HfNb2P (Cmcm), pressurized to 5 GPa | r2SCAN meta-GGA | lattice parameter along the a axis: 3.473 Å | b-axis length: 9.797 Å | unit cell dimension c: 7.949 Å | density: 9.707 g/cm³ | nearest-neighbor distance averaged over all atoms: 2.570 Å | distance from hafnium to the closest atom in its first coordination shell: 2.707 Å
NbF4 (niobium tetrafluoride) (I4/mmm), +3% equibiaxial strain in (001) | r²SCAN+D3(BJ) | lattice parameter along the a axis: 4.197 Å | unit cell dimension c: 7.888 Å | density: 4.037 g/cm³ | nearest-neighbor distance averaged over all atoms: 1.960 Å | distance from niobium to the closest atom in its first coordination shell: 1.867 Å | d_max from Nb to its first coordination shell: 2.098 Å; vs observed: unstrained NbF4 (I4/mmm): a = 4.088, c = 8.135 Å (single crystal, 293 K, single-crystal X-ray diffraction); unstrained NbF4 (tetragonal, I4/mmm): density 4.01 g/cm³ (298 K)